First-principles data

r2SCAN gives tetragonal sodium lanthanum indium iodide NaLaIn4I8 in I-4 an atomic volume of 39.8 Å³/atom.
r2SCAN gives rhombohedral Ba3Sr3Au4Al4O10 in R3 an atomic volume of 18.8 Å³/atom.
r2SCAN gives orthorhombic AuGaTeS in Pna2_1 an atomic volume of 25.8 Å³/atom.
r2SCAN gives rhombohedral CaHfGe2S6 in R3 an atomic volume of 24.1 Å³/atom.
r2SCAN+rVV10 gives orthorhombic thallium tantalum selenide TlTaSe3 in Pnma an atomic volume of 25.7 Å³/atom.
PBEsol gives tetragonal ordered Tc3Ge0.5Si0.5 in P4/mmm an atomic volume of 13.6 Å³/atom.
In the lab, Ca2NiN2 (I4/mmm) shows a volume of 15.56 Å³/atom (297 K, diffraction). r2SCAN gives tetragonal calcium nickel nitride Ca2NiN2 in I4/mmm an atomic volume of 15.3 Å³/atom.
HSE06+D3 gives rhombohedral Na-Ba-Bi compound Na2BaBi2 in R-3m an atomic volume of 32.2 Å³/atom.
PBEsol gives ScMgGaAl5 in P4/mmm an atomic volume of 17.0 Å³/atom.
r2SCAN predicts that Cs2SnF6 in P-3m1 has an atomic volume of 19.3 Å³/atom.
r2SCAN gives orthorhombic lithium magnesium hafnium nitride Li5MgHf18N24 in Cmmm an atomic volume of 11.2 Å³/atom.
r2SCAN predicts that hexagonal Tc4Os4CN in P-6m2 has an atomic volume of 12.3 Å³/atom.
r2SCAN gives rhombohedral Li3LaTi2Nb2O12 in R3 an atomic volume of 10.8 Å³/atom.
Experiment gives BiB3O6 (C2) a volume of 11.13 Å³/atom (diffraction). r2SCAN gives α-BiB3O6 in C2 an atomic volume of 11.4 Å³/atom.
HSE06+D3 gives ZnAlNOF6 in Pnma an atomic volume of 12.1 Å³/atom.
When SrBr2 (P4/n) is measured, the volume is 32.08 Å³/atom (diffraction). r2SCAN gives α-strontium bromide an atomic volume of 32.6 Å³/atom.
PBEsol gives Ti2Nb2V3Zn5 in P-6m2 an atomic volume of 14.5 Å³/atom.
vdW-DF-cx predicts that tetragonal Ca8GeSb in P4mm has an atomic volume of 35.2 Å³/atom.
HSE06 gives trigonal scandium tungsten oxide Sc2WO6 in P321 an atomic volume of 11.7 Å³/atom.
r2SCAN+rVV10 predicts that orthorhombic ZnInON in Pca2_1 has an atomic volume of 13.6 Å³/atom.
r2SCAN+U gives double perovskite Ca2FeWO6 in P21/c an atomic volume of 11.8 Å³/atom.
r2SCAN+U gives monoclinic RhVO4 (rhodium vanadate) in Cc (spin-unpolarized) an atomic volume of 10.3 Å³/atom.
optB86b-vdW predicts that tetragonal Au-Pb-Bi compound AuPbBi in P4/nmm has an atomic volume of 26.2 Å³/atom.
r2SCAN predicts that rhombohedral lithium scandium titanium carbide Li5Sc2Ti6C3 in R-3m has an atomic volume of 17.0 Å³/atom.